First-principles data

r²SCAN predicts that Lu3Pt4 in R-3 has a formation energy of -1.32 eV per atom.

r2SCAN+U gives BCrF5 in C2/c a calculated lowest direct bandgap of 2.17 eV.

r²SCAN predicts that the (210) surface of RhSn in P213 has an electron work function of 4.56 eV.

r²SCAN gives FeRh7 in P4332 a mass density of 11.85 g/cm^3, a signed distance to the hull of all other phases (positive above) of 23 meV/atom, a cohesive energy per atom of 5.39 eV per atom and a DOS at EF of 1.07 per eV per atom.

r²SCAN gives FeGa in R-3m a bulk modulus B of 129 GPa.

r²SCAN predicts that Fe5Ni7 in C2/m has an average formation energy E_f for a vacancy set of 1.65 eV.

r2SCAN+rVV10 gives HfLa2Se5 in Pnma a bulk modulus B of 75 GPa.

r2SCAN+rVV10 predicts that MnNb2Te6 in C2/m has a calculated VBM–CBM gap of 0.00 eV.

r²SCAN predicts that LuP3O9 (lutetium metaphosphate) in Cc has a mass density of 3.67 g/cm^3, a signed distance to the hull of all other phases (positive above) of 11 meV/atom and a cohesive energy per atom of 5.76 eV per atom.

r²SCAN gives Al2O7Si2 in C2/c a static relative permittivity of 6.4.

r²SCAN gives IrLa3Sn in Pnma a shear modulus of 22 GPa and a Young's modulus of 58 GPa.

HSE06 predicts that GeO6Se2 in P21/c has a calculated lowest direct bandgap of 5.79 eV, a calculated Eg (with SOC) of 5.76 eV, a mass density of 4.20 g/cm^3 and a signed distance to the hull of all other phases (positive above) of -66 meV/atom. Measurements on GeO6Se2 (P21/c) find a band gap of 5.27 eV (powder, optical diffuse reflectance) and a density of 4.336 g/cm³ (α, monoclinic, single crystal, X-ray density from lattice parameters).

the study of doping limits (r2SCAN, against HSE06's band edges) gives Ge2O6Sn in C2/c an E_CBM − E_pin for n-type doping of -1.04 eV.

r²SCAN gives DyGa5Rh in P4/mmm a volume of 17.8 Å^3/atom.

r2SCAN+rVV10 predicts that the (12-32) surface of Y2Rh3Al in R-3m has a surface energy γ of 1.97 J/m².

HSE06 predicts that AlInSrTe4 in I222 has a calculated lowest direct bandgap of 2.00 eV and a calculated Eg (with SOC) of 1.59 eV.

r²SCAN predicts that the (110) facet of AsTe4Y5 in I4/mmm has a H2O adsorption energy ΔE_ads in the molecular state from r2SCAN of -0.84 eV.

HSE06 predicts that Ga4SnSb2Se in I-42m has a hole Fermi surface complexity factor (HSE06) of 1.1, a HSE06 hole effective mass along the lightest direction of 0.26 m0, a largest eigenvalue of the HSE06 hole effective mass tensor of 0.45 m0, a minimum vertical separation between the two highest valence bands near the VBM (HSE06) of 0.06 eV, an assured hole Fermi surface complexity factor (HSE06) of 1.1 and an assured HSE06 hole DOS effective mass of 0.37 m0.

r²SCAN gives LaN24V47 in Cm a volume of 10.6 Å^3/atom.

r2SCAN+rVV10 gives ordered Mg0.6Hg0.4Te in I-4m2 a net magnetic moment μ of 0.00 μB/atom.

r²SCAN predicts that the (100) facet of La16RhSi11 in P-4 has an electron work function of 2.33 eV.

r²SCAN predicts that Ruddlesden-Popper Sr3Cr2O7 in I4/mmm has a bulk modulus B of 159 GPa.

a hydrogen-like model (on r2SCAN's band mass) gives interstitial Cu in Bi2O2Te in I4/mmm (remark: a hydrogen-like estimate) a donor level below the CBM of 0.00 eV and a depth of the defect's deepest level from the nearer band edge of 0.00 eV.

r²SCAN gives AlSV2 in P63/mmc (non-spin-polarized) a mass density of 4.59 g/cm^3, a cohesive energy per atom of 4.40 eV per atom and a DOS at EF of 0.537 per eV per atom.